First-principles data

DFT-HSE06 gives LiVCoAl [F-43m] (+1.2% (001) biaxial strain) (remark: without LO-TO splitting) a top optical phonon of 539 cm⁻¹.
DFT-HSE06 gives Hf2TaNbGe2 [Immm] a density of states within about 0.4 eV of the Fermi level of 0.356 states/eV per atom.
DFT-PBEsol gives NbSiP [P4/nmm] a bulk modulus of 182 GPa.
Experiment gives unstrained Mg2Si (fluorite, Fm-3m) a smallest direct gap of 2.1 eV (Γ15 to Γ1 transition, from optical spectra). r2SCAN0 predicts that Mg2Si [Fm-3m] (+1% biaxial strain in the (110) plane) has a calculated smallest direct gap of 3.373 eV.
SevenNet-l3i5+D3(BJ) (machine-learned potential) gives CaIn2O4 [Fd-3m] a shear modulus (Hill average) of 35.26 GPa, a Young's modulus (Hill average) of 96.43 GPa, an elastic constant C11 of 147.6 GPa, an elastic constant C12 of 107.8 GPa, an elastic constant C44 of 51.67 GPa and a Poisson's ratio (Hill average) of 0.367.
DFT-r2SCAN gives CdBe6S7 [R3m] a volume of 15.8 Å³ per atom.
Experimentally, HfSiO4 (I41/amd) at ambient pressure has a thermal conductivity of 13.3 W/(m K) (polycrystal, 97.6% dense, 303 K, laser flash and hot disk) and a thermal conductivity of 11 W/(m K) (polycrystal, 295 K). DFT-PBEsol predicts that HfSiO4 [I41/amd] (at 15 GPa) has a lowest optical phonon at the zone centre (negative if imaginary) of 63.74 cm⁻¹, a mean lattice thermal conductivity at 300 K of 22.21 W/(m K), a lattice thermal conductivity across the c axis at 300 K of 23.03 W/(m K), a lattice thermal conductivity along the c axis at 300 K of 20.58 W/(m K) and a mean lattice thermal conductivity at 300 K with a single isotope of each element of 22.35 W/(m K).
OFR2 predicts that TiRhAl5 [P4/mmm] has a volume of 15.8 Å³ per atom.
DFT-PBEsol gives Be2SSe [I-42d] (at 5 gigapascals) (remark: without LO-TO splitting) a top optical phonon of 671 cm⁻¹.
TASK predicts that HfPd2Al [I4/mmm] has a density of states within about 0.4 eV of the Fermi level of 0.471 states/eV per atom.
rev-vdW-DF2 predicts that InN ([1-100]–[0001] shear strain: +4.5%) has an energy relative to the unstrained cell of 4.497 meV/atom and a shear stress of 1.995 GPa.
DFT-PBEsol predicts that L12 TiAl3 has a density of states within about 0.2 eV of the Fermi level of 0.592 states/eV per atom and a mean Fermi velocity of 5.206 10⁵ m/s.
r2SCAN+SOC predicts that Mg3CuGa2Al3 [P-62m] has a volume of 17.3 Å³ per atom.
QSGW gives Ca4AsP11 [P1] (+2% (100) biaxial strain) a calculated band gap of 2.07 eV.
GFN1-xTB (tight binding) gives Al5As4Sb [R3m] (lattice fixed to that of Ga5As4Sb) a lowest optical phonon at the zone centre (negative if imaginary) of 27.53 cm⁻¹.
DFT-PBEsol predicts that Ga2AlPAs2 [Cm] has a bulk modulus of 75 GPa.
DFT (LDA) predicts that Ba2MgS2Br2 [I4/mmm] (remark: doubtful: it includes the strain energy of another functional's geometry) has an energy of formation of -2.16 eV per atom.
DFT-r2SCAN gives Sc4As3S [Cmmm] a volume of 19.8 Å³ per atom.
SCAN gives MgNbCu4 [F-43m] a volume of 13.4 Å³ per atom.
DFT (LDA) predicts that TiN (+2.4% (111) biaxial strain) has a resistivity times mean free path, ρλ (in the basal plane) of 6.191 10⁻¹⁶ Ω m², a resistivity times mean free path, ρλ (along c) of 5.709 10⁻¹⁶ Ω m², an energy relative to the unstrained cell of 19.06 meV/atom and a mean in-plane stress, positive in tension of 13.79 GPa.
HISS gives V4MoAl [P4/mmm] a density of states within about 0.2 eV of the Fermi level of 0.536 states/eV per atom, an elastic constant C11 of 329.9 GPa, an elastic constant C12 of 149.1 GPa, an elastic constant C13 of 136.7 GPa, an elastic constant C33 of 324.8 GPa and an elastic constant C44 of -36.32 GPa.
optB88-vdW predicts that Li2TlAsI6 [R-3] has a lowest optical phonon at the zone centre (negative if imaginary) of 32.01 cm⁻¹.
PET-OMAD-S (machine-learned potential) predicts that K3TaS2Se2 [Fmm2] has a bulk modulus of 17 GPa.
PBEsol+D3(BJ) predicts that Cu2InAlOSe3 [P1] (remark: doubtful: it includes the strain energy of another functional's geometry) has an energy of formation of -0.61 eV per atom.
DFT-r2SCAN predicts that CsKRb2Mg4P4 [I4mm] (remark: without LO-TO splitting) has a top optical phonon of 340 cm⁻¹.
revTPSS gives CdAuSn [F-43m] an energy of formation of -0.16 eV per atom.
DFT-r2SCAN predicts that LaMnSbO6 [P312] has an energy of formation of -2.43 eV per atom.
LMBJ gives KLiS [P63/mmc] a calculated smallest direct gap of 4.978 eV.
DFT-PBEsol gives In3PTe2 [I4/mmm] an energy of formation of -0.17 eV per atom.
DFT (LDA) gives AgTlTe [P4/nmm] (remark: doubtful: it includes the strain energy of another functional's geometry) an energy relative to the Pnma structure of 20.82 meV/atom.
DFT-PBEsol predicts that SrMgAg5 [I-4m2] (under uniaxial strain of +1.5% in the [001] direction, other dimensions fixed) has a density of states within about 0.2 eV of the Fermi level of 0.398 states/eV per atom, an energy relative to the unstrained cell of 1.642 meV/atom and a uniaxial stress, positive in tension of 1.744 GPa.
DFT (LDA) gives NbVW2 [P4/mmm] a volume of 15.0 Å³ per atom.